MnIrCoGe (space group F-43m) was studied in PET-OMat-S (machine-learned potential), where its bulk modulus equals 186 GPa.
Within MACE-MPA-0 (machine-learned potential), CdZnSiO$_{4}$ (space group P2/m, #10) is found to have a bulk modulus of 178 GPa.
MgSc$_{2}$S$_{4}$ (magnesium scandium sulfide) (space group R$\bar{3}$m, #166) was studied in r2SCAN+D3(BJ), where its bulk modulus equals 40 GPa.
NbN (space group Fm-3m) was studied in r2SCAN (remark: doubtful), where its bulk modulus equals 325 GPa. Measurements on it find a bulk modulus of 292 GPa (single crystal, from measured single-crystal elastic constants).
Within MACE-MPA-0 (machine-learned potential), VRuNiSi3 (space group Pmm2) is found to have a bulk modulus of 149 GPa.
Ag7Ga (space group Pmmm) was studied in r2SCAN, where its bulk modulus equals 101 GPa.
Sr3In2O5Se (space group P4/mmm) was studied in PBEsol, where its bulk modulus equals 85 GPa.
Within MACE-MPA-0 (machine-learned potential), Ba3GeTe4 (space group P4/mmm) is found to have a bulk modulus of 32 GPa.